Computed values

| crystal | symmetry | case | theory | remark | result | measured |
|---|---|---|---|---|---|---|
| cubic SrTiO₃ | - | - | r²SCAN | - | calculated band gap 2.23 eV | band gap = 3.2 eV (cubic perovskite) |
| Zn₂RuPt | P4/mmm, #123 | at 2 GPa | GGA-PBEsol | - | volume 13.4 Å³/atom | - |
| GaS | R3̄m, #166 | - | HSE06@PBE | - | calculated smallest direct gap 2.332 eV | GaS (3-layer polytype, R-3m): band gap = 2.55 eV (film, room-temperature photoluminescence) |
| B2 AuCd | Pm-3m | - | DFT-LDA | - | density of states within about 0.2 eV of the Fermi level 0.243 states/eV per atom; mean Fermi velocity 15.42 10⁵ m/s; shear modulus (Hill average) 17.16 GPa; Young's modulus (Hill average) 49.38 GPa; elastic constant C11 134.9 GPa; elastic constant C12 134.0 GPa | C11 = 90.3 GPa (bcc, ordered, single crystal), C12 = 82.9 GPa (bcc, single crystal, ordered) |
| Mn₆RuPtC₂ | P4/mmm, #123 | - | GGA-PBE | doubtful | net moment 0.86 μB/atom | - |
| Mg₃P₂ | P3̄m1, #164 | (0001)-plane biaxial strain: +0.5% | PBE+D3 | - | calculated smallest direct gap 1.756 eV | unstrained Mg3P2 (Ia-3): band gap = 1.6 eV (approximate value) |
| MgSnGe2N4 | Cm | at 20 GPa | HSE06@PBE | - | calculated band gap 1.65 eV | - |
| HfZr₃O₈ | P4̄m2, #115 | - | HSE06@PBE | - | calculated smallest direct gap 6.141 eV | - |
| Ni₂Ag₃Cu₂Ga | Pmmm, #47 | - | GGA-PBE | - | energy of formation 0.04 eV/atom | - |
| KEuAu₂Al₂ | Cm, #8 | - | PBEsol+U | - | calculated band gap 0.00 eV | - |
| TiO₂ | Fd3̄m, #227 | - | r²SCAN | - | Poisson's ratio (Hill average) 0.224; longitudinal speed of sound in a polycrystal 7.854 km/s; transverse speed of sound in a polycrystal 4.682 km/s; elastic Debye temperature 669.6 K | TiO2 (rutile, P42/mnm): Poisson's ratio = 0.278, longitudinal speed of sound = 9.15 km/s (polycrystal), transverse speed of sound = 5.14 km/s (polycrystal, Hill average from single-crystal data), Debye temperature = 760 K |
| Sn₃SiO₈ | R3̄, #148 | (0001)-plane biaxial strain: +1.6% | vdW-DF2 | - | hole mass (harmonic mean over directions) 2.381 m_e | - |
| In₃AlO₆ | R3, #146 | uniaxial [0001] strain of -0.8% | GGA-PBE | - | mean transverse strain 0.182 % | - |
| Pt₄GeSi₃ | Pm, #6 | - | DFT-LDA | - | volume 15.1 Å³/atom | - |
| NbCu | R3̄m, #166 | - | WC | - | density of states within about 0.2 eV of the Fermi level 0.893 states/eV per atom | - |
| Zn₂PI | P3m1, #156 | - | DFT-LDA | - | hole mass (harmonic mean over directions) 0.242 m_e; shear modulus (Hill average) 17.22 GPa; Young's modulus (Hill average) 45.56 GPa; elastic constant C11 101.9 GPa; elastic constant C12 46.03 GPa | - |
| Sr2HfTiO6 | Pmm2 | - | GGA-PBE | - | energy of formation -3.20 eV/atom | - |
| ZrSiC₂ | P3m1, #156 | - | PET-OMat-S (machine-learned potential) | - | shear modulus (Hill average) 40.85 GPa; Young's modulus (Hill average) 112.7 GPa; elastic constant C11 271.1 GPa; elastic constant C12 91.71 GPa; elastic constant C13 87.43 GPa; elastic constant C33 323.5 GPa | - |
| 1T-SnSSe | - | (0001)-plane biaxial strain: +0.5% | PBE+D3(BJ) | - | lattice constant a 3.773 Å; lattice constant c 5.876 Å; density 5.265 g/cm³; mean distance to the nearest neighbour 2.649 Å; shortest distance from Sn to its first shell of neighbours 2.621 Å; longest distance from Sn to its first shell of neighbours 2.704 Å | - |
| RbYS₂ | R3̄m, #166 | (112̄0)-plane biaxial strain: -2% | GGA-PBEsol | - | volume 25.8 Å³/atom | unstrained RbYS2 (R-3m): volume = 26.95 Å³/atom (302 K, diffraction) |
| W4TiN5 | I4/m | at 3 GPa | r²SCAN | - | density of states within about 0.2 eV of the Fermi level 0.470 states/eV per atom | - |
| half-Heusler ErNiSb | F-43m | - | PBE+U | - | volume 21.0 Å³/atom | volume = 20.55 Å³/atom (diffraction) |
| Hf₃Ta₃Al₆C₁₀ | P3m1, #156 | at 10 GPa | GGA-PBE | - | density of states within about 0.4 eV of the Fermi level 0.191 states/eV per atom | - |
| BaSe2 | I4/mmm | - | r²SCAN | - | hole mass (harmonic mean over directions) 0.829 m_e | - |
| Sr₂SeSO₂ | Cc, #9 | under biaxial strain of +3% in the (001) plane, other dimensions fixed | GGA-PBEsol | - | mean distance to the nearest neighbour 2.035 Å; shortest distance from S to its first shell of neighbours 1.712 Å; longest distance from S to its first shell of neighbours 1.715 Å | - |
| Cs₃BrI₂ | C2/m, #12 | (010)-plane biaxial strain: +2% | HSE06@PBE | - | calculated smallest direct gap 4.839 eV | - |
| La₂I₃Br₃ | P6̄, #174 | - | GGA-PBEsol | - | density 5.532 g/cm³; mean distance to the nearest neighbour 3.164 Å; lattice constant a 8.283 Å; lattice constant c 4.538 Å; mean distance from the I site to its 3 nearest neighbours 3.297 Å | - |
| Na₂SrGeS₄ | I4̄2m, #121 | - | HSE06@PBE | - | calculated band gap 3.64 eV | Na2SrGeS4 (R3c): band gap = 3.8 eV (powder, optical absorption edge) |
| GaAl₇P₈ | R3m, #160 | - | PET-MAD-S 1.6+D3(BJ) (machine-learned potential) | - | lowest optical phonon at the zone centre (negative if imaginary) 47.48 cm⁻¹ | - |
| Sn₂CGe | P3m1, #156 | - | DFT-LDA | doubtful: it includes the strain energy of another functional's geometry | energy of formation 0.70 eV/atom | - |
| GaAl3S6 | R3 | - | GGA-PBE | - | lattice constant a 6.107 Å; lattice constant c 16.54 Å; density 3.199 g/cm³; mean distance to the nearest neighbour 2.395 Å; shortest distance from S to its first shell of neighbours 2.386 Å; longest distance from S to its first shell of neighbours 2.579 Å | - |
| Sc₂AlRuO₆ | R3, #146 | - | GGA-PBE | - | volume 10.7 Å³/atom | - |